| crystal | symmetry | system | method | remark | result | experimental value |
|---|---|---|---|---|---|---|
| WO3 | Pm-3m | substitutional Re impurity at the W site (Re_W), with 11.1% rhenium | r²SCAN | - | unit-cell parameter a 3.795 Å; avg. dopant–NN distance (6 neighbors) 1.871 Å; relative change in volume per atom -0.135 % | - |
| orthorhombic AlAgO2 | - | substitutional Ge impurity at the Al site (Ge_Al), 1 out of 8 | r²SCAN | - | unit-cell parameter a 5.425 Å; b 7.033 Å; length of lattice vector c 5.435 Å; avg. dopant–NN distance (4 neighbors) 1.757 Å; relative change in volume per atom 1.808 % | - |
| Ga2ZnY | P4/mmm | substitutional La impurity at the Y site (La_Y), 1 out of 8 | r²SCAN | doubtful: a label or description may not fit the structure that was computed | unit-cell parameter a 4.269 Å; length of lattice vector c 4.217 Å | - |
| LiSr3Be3B3O9F4 | R3m | - | r²SCAN | - | unit-cell parameter a 10.47 Å; length of lattice vector c 8.307 Å | a = 10.306, c = 8.346 Å (153 K, diffraction) |
| LaMg4Ba3 | P4/mmm | - | r²SCAN | - | unit-cell parameter a 4.261 Å; length of lattice vector c 17.16 Å; crystallographic density D_x 3.455 g/cm³; average nearest-neighbor distance 3.643 Å; shortest interatomic distance d_min 3.447 Å | - |
| Th3P4-type Pa3As4 | - | substitutional Sb impurity at the As site (Sb_As), 1 out of 16 | r²SCAN | - | unit-cell parameter a 8.601 Å; avg. dopant–NN distance (9 neighbors) 3.119 Å; relative change in volume per atom 1.351 % | - |
| AuCo4Sc | F-43m | - | r²SCAN | - | unit-cell parameter a 6.837 Å; crystallographic density D_x 9.927 g/cm³; average nearest-neighbor distance 2.544 Å; average distance from Sc to its 16 nearest neighbors 2.865 Å | - |
| NpYSb2 | P4/mmm | - | GGA-PBEsol | - | unit-cell parameter a 4.326 Å; length of lattice vector c 6.099 Å; crystallographic density D_x 8.287 g/cm³; average nearest-neighbor distance 3.049 Å; shortest interatomic distance d_min 3.049 Å | - |
| AlGa2N3 | Cc | substitutional C impurity at the N site (C_N) (site 2 of 3), 1 out of 24 | HSE06 | - | unit-cell parameter a 9.460 Å; b 5.483 Å; length of lattice vector c 6.019 Å; avg. dopant–NN distance (4 neighbors) 1.983 Å; relative change in volume per atom 0.632 % | - |
| TiHf2S2Se4 | P3m1 | - | r2SCAN+D3(BJ) | - | unit-cell parameter a 3.640 Å; length of lattice vector c 18.10 Å | - |
| θ-MnN | I4/mmm | substitutional In impurity at the Mn site (In_Mn), 1 out of 16 | r²SCAN | - | unit-cell parameter a 3.005 Å; length of lattice vector c 4.206 Å; avg. dopant–NN distance (6 neighbors) 2.218 Å; relative change in volume per atom 3.204 % | - |
| SrPb2Te3 | C2/m | - | r²SCAN | - | unit-cell parameter a 8.073 Å; b 14.04 Å; length of lattice vector c 4.668 Å | - |
| Pb2SSe | Cmmm | substitutional Sn impurity at the Pb site (Sn_Pb) (next to 2 S and 4 Se), with 12.5% tin | HSE06 | doubtful | unit-cell parameter a 8.598 Å | - |
| chalcopyrite MgSiP2 | I-42d | Mo substituting for Si, 1 in 16 | HSE06 | - | unit-cell parameter a 5.717 Å; length of lattice vector c 10.26 Å; avg. dopant–NN distance (4 neighbors) 2.345 Å; relative change in volume per atom 0.732 % | - |
| Ga2In2ScN5 | R3m | substitutional Si impurity at the Ga site (Si_Ga) (site 1 of 2), 1 out of 6 | r²SCAN | - | unit-cell parameter a 3.367 Å; length of lattice vector c 41.55 Å; avg. dopant–NN distance (4 neighbors) 1.816 Å; relative change in volume per atom -0.518 % | - |
| Sc6SiSe3S2 | C2/m | substitutional Ti impurity at the Sc site (Ti_Sc) (site 2 of 2), 1 out of 18 | r²SCAN | - | unit-cell parameter a 6.549 Å; b 11.35 Å; length of lattice vector c 6.638 Å; avg. dopant–NN distance (6 neighbors) 2.657 Å; relative change in volume per atom -0.747 % | - |
| GaTi4C2As | P-6m2 | substitutional Nb impurity at the Ti site (Nb_Ti) (site 2 of 2), 1 out of 16 | r²SCAN | - | unit-cell parameter a 3.140 Å; length of lattice vector c 12.67 Å; avg. dopant–NN distance (3 neighbors) 2.164 Å; relative change in volume per atom 0.398 % | - |
| Ni3In | P63/mmc | Pd substituting for Ni, 1 in 18 | r²SCAN | - | unit-cell parameter a 5.318 Å; length of lattice vector c 4.208 Å; avg. dopant–NN distance (12 neighbors) 2.661 Å; relative change in volume per atom 1.681 % | - |
| scheelite-type ScVO4 | I41/a | Cu substituting for V, 1 in 10 | HSE06 | - | unit-cell parameter a 4.863 Å; length of lattice vector c 10.61 Å; avg. dopant–NN distance (4 neighbors) 1.873 Å; relative change in volume per atom 0.771 % | - |
| GaSrSi | I41md | substitutional Ba impurity at the Sr site (Ba_Sr), 1 out of 10 | r²SCAN | - | unit-cell parameter a 4.416 Å; length of lattice vector c 14.71 Å; avg. dopant–NN distance (12 neighbors) 3.395 Å; relative change in volume per atom 1.338 % | - |
| L12 Pd3Ti | Pm-3m | - | r²SCAN | - | unit-cell parameter a 3.898 Å; crystallographic density D_x 10.29 g/cm³; average nearest-neighbor distance 2.756 Å; average distance from Pd to its 12 nearest neighbors 2.756 Å | a = 3.82 Å (diffraction) |
| Al3TiN4 | I4/mmm | substitutional Pb impurity at the Ti site (Pb_Ti), with 12.5% lead | r²SCAN | - | unit-cell parameter a 4.136 Å; length of lattice vector c 8.288 Å; avg. dopant–NN distance (6 neighbors) 2.173 Å; relative change in volume per atom 2.185 % | - |
| Mg2SiO4 | Fd-3m | substitutional In impurity at the Mg site (In_Mg), 1 out of 16 | r²SCAN | - | unit-cell parameter a 8.130 Å; avg. dopant–NN distance (6 neighbors) 2.257 Å; relative change in volume per atom 2.560 % | - |
| Zn2SiO4 phase II | - | substitutional C impurity at the O site (C_O), 1 out of 16 | r²SCAN | - | unit-cell parameter a 7.038 Å; length of lattice vector c 6.495 Å; mean dopant–nearest-neighbour distance 1.856 Å; relative change in volume per atom 1.505 % | - |
| In3Hf10Sb3 | P-62m | substitutional Sn impurity at the In site (Sn_In), 1 out of 6 | r²SCAN | - | unit-cell parameter a 8.402 Å; length of lattice vector c 5.692 Å; avg. dopant–NN distance (11 neighbors) 3.054 Å; relative change in volume per atom -0.034 % | - |
| AlIn3O6 | P-6m2 | substitutional Se impurity at the O site (Se_O) (next to 4 In), 1 out of 18 | r²SCAN | - | unit-cell parameter a 3.330 Å; length of lattice vector c 13.56 Å; avg. dopant–NN distance (4 neighbors) 2.715 Å; relative change in volume per atom 6.724 % | - |
| Mo5W4 | I4/mmm | - | r²SCAN | - | unit-cell parameter a 9.471 Å; length of lattice vector c 3.162 Å; crystallographic density D_x 14.23 g/cm³; average nearest-neighbor distance 2.735 Å; shortest interatomic distance d_min 2.735 Å | - |
| SrLaCuSe3 | P21/m | - | HSE06 | - | unit-cell parameter a 8.856 Å; b 4.191 Å; length of lattice vector c 9.118 Å; crystallographic density D_x 5.270 g/cm³; average nearest-neighbor distance 2.774 Å; β (conventional cell) 101.1 degrees | - |
| Ga3InP3Sb | Cm | - | r²SCAN | - | unit-cell parameter a 7.021 Å; b 4.057 Å; length of lattice vector c 13.51 Å; crystallographic density D_x 4.723 g/cm³; average nearest-neighbor distance 2.423 Å; average distance from Ga to its 4 nearest neighbors 2.477 Å | - |
| La3Pt2CuIn3 | P-62m | - | r²SCAN | - | unit-cell parameter a 7.739 Å; length of lattice vector c 4.128 Å; crystallographic density D_x 9.422 g/cm³; average nearest-neighbor distance 2.935 Å; average distance from Cu to its 6 nearest neighbors 2.769 Å | - |
| AuLa2LiO2Te2 | P-4m2 | - | r²SCAN | - | unit-cell parameter a 4.239 Å; length of lattice vector c 9.693 Å | - |
| Y8Te | P-62m | Lu substituting for Y (12-fold site), 1 in 24 | r²SCAN | - | unit-cell parameter a 9.267 Å; length of lattice vector c 3.863 Å; avg. dopant–NN distance (12 neighbors) 3.582 Å; relative change in volume per atom -0.488 % | - |